{"formula": "O8 Si3 Ti1", "sg": "P2/m, #10", "case": "under biaxial strain of +0.5% in the (001) plane", "xc": "PBE0", "calculated band gap [eV]": 3.6}
{"formula": "LaCmBr3Cl3", "sg": "P-6", "case": "+3% uniaxial strain along [11-20]", "xc": "DFT-r2SCAN", "largest spin moment on one atom [μB]": 6.540}
{"formula": "O6 Rb1 Sb1 V2", "sg": "I-42m, #121", "case": "at 3 GPa", "xc": "WC", "net moment [μB per atom]": 0.2}
{"formula": "CdHfO3", "sg": "R32", "case": "R3 order with 12% unlike pairs", "xc": "DFT-PBEsol", "volume [Å³ per atom]": 14}
{"formula": "La1 Li1 O2", "sg": "P4/nmm, #129", "xc": "PET-OMat-S (machine-learned potential)", "volume [Å³ per atom]": 15}
{"formula": "Ir3 Mo1 Ti4", "sg": "I4/mmm, #139", "case": "in the Hf4MoIr3 lattice", "xc": "DFT-HSE06", "bulk modulus [GPa]": 103}
{"formula": "Hf1 Se12 Zr3", "sg": "Cm, #8", "case": "+1.5% [010] uniaxial strain", "xc": "r2SCANh", "calculated band gap [eV]": 1.3}
{"formula": "Hg3 Ni6 Ta1 V2", "sg": "Cmmm, #65", "case": "in the TaV2Ni6Zn3 lattice", "xc": "DFT-r2SCAN", "elastic Debye temperature [K]": 369.4}
{"formula": "rock salt tin(II) telluride", "lab value": "volume 31.45 Å³/atom (diffraction)", "xc": "DFT-PBEsol", "volume [Å³ per atom]": 31}
{"formula": "O6 Sr1 Te1 W1", "sg": "P3, #143", "xc": "PET-OMat-S (machine-learned potential)", "remark": "without LO-TO splitting", "top optical phonon [cm⁻¹]": 813}
{"formula": "Ru7Ni", "sg": "Pmmm", "xc": "DFT-PBEsol", "remark": "without LO-TO splitting", "top optical phonon [cm⁻¹]": 236}
{"formula": "Pd1 Pt7", "sg": "Fm-3m, #225", "xc": "DFT-r2SCAN", "density of states within about 0.2 eV of the Fermi level [states/eV per atom]": 1.827}
{"formula": "Hf1 Ir1 O6 Sr2", "sg": "C2/m, #12", "case": "at 10 GPa", "xc": "DFT-PBEsol", "density of states within about 0.2 eV of the Fermi level [states/eV per atom]": 0.497, "spin polarisation near the Fermi level [%]": -21.44, "largest spin moment on one atom [μB]": 0.362}
{"formula": "Ag1 Au3", "sg": "Pmm2, #25", "xc": "LDA (VWN)", "remark": "doubtful", "density of states within about 0.2 eV of the Fermi level [states/eV per atom]": 0.324}
{"formula": "Mo4 Ti1", "sg": "C2/m, #12", "case": "under biaxial strain of +3% in the (010) plane", "xc": "DFT-r2SCAN", "density of states within about 0.2 eV of the Fermi level [states/eV per atom]": 0.614, "energy relative to the unstrained cell [meV/atom]": 27.91, "mean in-plane stress, positive in tension [GPa]": 9.275}
{"formula": "Cr1 Pt1", "sg": "P4/mmm, #123", "lab value": "Cr1 Pt1 (CuAuI type, P4/mmm): ordered moment 2.24 μB (for Cr, 300 K, atomically ordered)", "xc": "r2SCAN+SOC", "density of states within about 0.4 eV of the Fermi level [states/eV per atom]": 0.918, "largest spin moment on one atom [μB]": 2.668, "largest orbital moment on one atom, in size [μB]": 0.027}
{"formula": "SrPbTe2", "sg": "P4/mmm", "xc": "B3PW91", "volume [Å³ per atom]": 36}
{"formula": "Ge3 S3 Sc2 Te3", "sg": "R3m, #160", "xc": "rVV10", "density of states within about 0.4 eV of the Fermi level [states/eV per atom]": 0.332}
{"formula": "Ag1 Cu2 In1 Ni2", "sg": "P3m1, #156", "xc": "DFT-PBEsol", "density of states within about 0.2 eV of the Fermi level [states/eV per atom]": 0.490}
{"formula": "Co1 Ir4 Zn1", "sg": "P4/mmm, #123", "xc": "vdW-DF2", "density of states within about 0.2 eV of the Fermi level [states/eV per atom]": 0.976, "spin polarisation near the Fermi level [%]": 2.18, "largest spin moment on one atom [μB]": 1.233}
{"formula": "Hg3GeO4", "sg": "P1", "case": "+1.5% biaxial strain in the (100) plane, other dimensions held", "xc": "r2SCAN+rVV10", "calculated band gap [eV]": 2.0}
{"formula": "C1 Mg1 Zn1", "sg": "F-43m, #216", "xc": "DFT-PBEsol", "median energy of the optical transitions [eV]": 4.388}
{"formula": "C3 Ge3 Si4 Sn2", "sg": "Pmm2, #25", "case": "under biaxial strain of -1% in the (010) plane", "xc": "DFT (LDA)", "density of states within about 0.4 eV of the Fermi level [states/eV per atom]": 0.068}
{"formula": "As1 Cu1 Eu1", "sg": "P4/nmm, #129", "lab value": "As1 Cu1 Eu1 (hexagonal BeZrSi-type, P63/mmc): saturation moment per atom 2.347 μB (single crystal, in a saturating field, 2 K, magnetometry)", "xc": "DFT-HSE06", "net moment [μB per atom]": 2.3}
{"formula": "Ag1 Cu4 In4 Pt3", "sg": "P3m1, #156", "xc": "DFT-r2SCAN", "remark": "doubtful: it includes the strain energy of another functional's geometry", "energy of formation [eV per atom]": -0.2}
{"formula": "La3 Mg1 S1", "sg": "Pmmm, #47", "xc": "DFT-HSE06", "energy of formation [eV per atom]": -0.9}
{"formula": "cubic titanium disulfide", "lab value": "TiS2 (C2/m): volume 39.12 Å³/atom (diffraction)", "xc": "PBEsol+U", "volume [Å³ per atom]": 19}
{"formula": "Ag1 C2 Ge1 Mo4", "sg": "P-6m2, #187", "xc": "DFT-HSE06", "density of states within about 0.2 eV of the Fermi level [states/eV per atom]": 0.366, "shear modulus (Hill average) [GPa]": 86.59, "Young's modulus (Hill average) [GPa]": 228.0, "elastic constant C11 [GPa]": 345.7, "elastic constant C12 [GPa]": 120.8, "elastic constant C13 [GPa]": 159.1}
{"formula": "Mn4RhPt", "sg": "F-43m", "xc": "PET-OMat-S (machine-learned potential)", "remark": "not the ground state", "energy of formation [eV per atom]": 0.0}
{"formula": "Ba4 P1 Rh1", "sg": "C2/m, #12", "case": "under biaxial strain of +1.6% in the (001) plane", "xc": "v2-sregTM", "density of states within about 0.2 eV of the Fermi level [states/eV per atom]": 0.702}
{"formula": "Ag1 Au1 In4", "sg": "Amm2, #38", "xc": "DFT-HSE06", "density of states within about 0.4 eV of the Fermi level [states/eV per atom]": 0.298}
{"formula": "Ge4 Ni1 Pt7", "sg": "C2/m, #12", "xc": "optPBE-vdW", "density of states within about 0.4 eV of the Fermi level [states/eV per atom]": 0.381}